Calculated properties

Within r²SCAN+U, Pb2VTcO6 [Cc] is found to have a net magnetic moment of 0.30 μB/atom. Within r²SCAN+rVV10, La3Ac3Sb2Se6 [R3] is found to have a net magnetic moment of 0.00 μB/atom. Within r2SCAN, Y3Pd4Si4 [Immm] is found to have a net magnetic moment of 0.00 μB/atom. Y(SeH)Se [P2_1/m] was studied in r2SCAN, where its net magnetic moment equals 0.00 μB/atom. L12 TaIr3 [Pm-3m] was studied in PBE, where its net magnetic moment equals 0.00 μB/atom. Ag5Ta2Nb3S10 [R3m] was studied in r²SCAN+rVV10, where its net magnetic moment equals 0.00 μB/atom. Within optB86b-vdW, BiInSe3 [R3m] is found to have a net magnetic moment of 0.00 μB/atom. Within r2SCAN, AcAgAs2 [P4/nmm] is found to have a net magnetic moment of 0.00 μB/atom. A15 Mo3Ge was studied in r2SCAN, where its net magnetic moment equals 0.00 μB/atom. ZrWCoB6 [Pmma] was studied in r2SCAN, where its net magnetic moment equals 0.03 μB/atom. Within r2SCAN, YMg2Co2 [Cmcm] is found to have a net magnetic moment of 0.00 μB/atom. KMg2Zn2P3 [R-3m] was studied in LAK, where its net magnetic moment equals 0.00 μB/atom. Within PBE, α-magnesium sulfate is found to have a net magnetic moment of 0.00 μB/atom. Within vdW-DF3-opt2, rubidium oxide [R-3m] is found to have a net magnetic moment of 0.00 μB/atom. Within r²SCAN+rVV10, TiRuP2 [P2_1/m] is found to have a net magnetic moment of 0.00 μB/atom. Within PBE, Cs2CrTe2 [Ibam] is found to have a net magnetic moment of 0.80 μB/atom. Within PBE, Cr3Fe3GeAs2 [P-62m] is found to have a net magnetic moment of 0.00 μB/atom. Within r²SCAN+rVV10, PbBiO2Cl [Cmmm] is found to have a net magnetic moment of 0.00 μB/atom. Mn2FeSi [F-43m] was studied in r2SCAN, where its net magnetic moment equals 0.50 μB/atom. Within r2SCAN, YNiPdIn [F-43m] is found to have a net magnetic moment of 0.00 μB/atom. Within r2SCAN, potassium metaantimonate [I4_132] is found to have a net magnetic moment of 0.00 μB/atom. MnTiI2Cl2 [P-3m1] was studied in r²SCAN+U+rVV10, where its net magnetic moment equals 0.00 μB/atom. TmAgTe2 [Pmc2_1] was studied in r²SCAN+rVV10 (remark: 4f moments left out), where its net magnetic moment equals 0.00 μB/atom. Within r²SCAN+rVV10, Sr3P2S8 [P-3m1] is found to have a net magnetic moment of 0.00 μB/atom. Within r2SCAN, BaThS5 [Pmmm] is found to have a net magnetic moment of 0.00 μB/atom. CsKI3 [I4/mmm] was studied in r²SCAN+rVV10, where its net magnetic moment equals 0.00 μB/atom. Within PBE, Fe2CoGe [F-43m] is found to have a net magnetic moment of 1.27 μB/atom. As measured, it has a saturation moment per atom of 1.35 μB (polycrystal, 5 K, SQUID magnetometry at 5 T). K2Mn3I8 [R-3m] was studied in r²SCAN+U+rVV10 (remark: the magnetic order is undecided), where its net magnetic moment equals 1.15 μB/atom. Mn4FeCo2 [P4/nmm] was studied in r2SCAN, where its net magnetic moment equals 0.00 μB/atom. Within r2SCAN, Ca5Ir2N6 [I4/mmm] is found to have a net magnetic moment of 0.01 μB/atom. Within r²SCAN+rVV10, Tl3SrBr5 [P212121] is found to have a net magnetic moment of 0.00 μB/atom. Within PBE, IrInSn3 [P3_121] is found to have a net magnetic moment of 0.00 μB/atom.